DFT results

Calculations on tetragonal cadmium diphosphide [I4_122, No. 98] (+3% shear strain between [110] and [001]) with PBE0@PBE yield a calculated min. direct gap of 2.713 eV. When unstrained CdP2 (P43212) is measured, the band gap is 2.02 eV (single crystal, 293 K).
Calculations on Cu2O [Pn-3m] with WC yield a calculated min. direct gap of 0.543 eV. Measurements on Cu2O (Pn-3m) find a band gap of 2.1 eV (direct).
With HSE06, we obtain for trigonal Cd5ZnS6 [P3m1, No. 156] (-0.5% biaxial strain in the (0001) plane) a calculated min. direct gap of 2.342 eV.
With HSEsol, we obtain for a sheet of Sn2Ge2SSe3 (+0.5% biaxial strain in its plane) a calculated min. direct gap of 1.575 eV.
With LDA (VWN), we obtain for rhombohedral ScInN2 [R-3m, No. 166] a calculated min. direct gap of 2.546 eV.
Calculations on WMo3O12 [Pm] (-1.2% biaxial strain in the (001) plane) with B3LYP yield a calculated min. direct gap of 3.721 eV.
With PBE0, we obtain for trigonal CaZn2P2 [P-3m1, No. 164] (+3% biaxial strain in the (10-10) plane, other dimensions held) a calculated min. direct gap of 2.538 eV.
Calculations on cubic perovskite lanthanum gallate with HSE06@PBE yield a calculated min. direct gap of 5.325 eV. When LaGaO3 (Pnma) is measured, the band gap is 4.4 eV.
With rev-vdW-DF2, we obtain for tetragonal CaSnZnO3 [P4mm, No. 99] (at 2 GPa) a calculated min. direct gap of 0.604 eV.
With HSE06, we obtain for rhombohedral Mg2ZrHfS6 [R3, No. 146] a calculated min. direct gap of 2.940 eV.
Calculations on monoclinic K2SnGeCl6 [Pm, No. 6] with r2SCAN yield a calculated min. direct gap of 3.504 eV.
With PBE0, we obtain for rhombohedral Ag3AsSe3 [R3c, No. 161] (+0.75% biaxial strain in the (0001) plane) a calculated min. direct gap of 2.394 eV.